(111) cubic aluminium surface (space group Fm-3m), d<sub>slab</sub> = 13.8 Å | rSCAN | workfunction: 4.15 eV [measured: work function 4.25 eV (single crystal, (111) face, clean surface)]
Pb2SnSSe2 (space group P3m1), (11-20) surface, 8.6 Å film | HSE06 | computed minimum direct energy gap: 1.720 eV
orthorhombic PdS2 (space group Pbca), sheet, 4 layers | LDA | computed energy band gap: 0.20 eV [measured: bulk PdS2 (Pbca): band gap 0.7 eV]
orthorhombic Pb<sub>4</sub>SnSeS<sub>4</sub> (space group Imm2) | PET-MAD-S 1.6 (machine-learned potential) | highest zone-center phonon frequency of the computed cell: 226.4 cm-1
BaSeO3 (space group P21/m), (100) surface, 8.9 Å film | r2SCAN | electron affinity χ: 0.80 eV
(010) monoclinic BaPSe<sub>3</sub> surface (space group P2<sub>1</sub>/c), d<sub>slab</sub> = 16.3 Å | MACE-MPA-0+D3(BJ) (machine-learned potential) | E<sub>surf</sub>: 0.54 J m⁻²
(10-10) hexagonal Cd<sub>3</sub>Se<sub>2</sub>Te surface (space group P6<sub>3</sub>mc), d<sub>slab</sub> = 7.6 Å | PBEsol | electron affinity χ: 4.27 eV
(11-20) rhombohedral SnPbGe<sub>2</sub> surface (space group R3m), d<sub>slab</sub> = 8.9 Å | PBE | E<sub>surf</sub>: 0.57 J m⁻²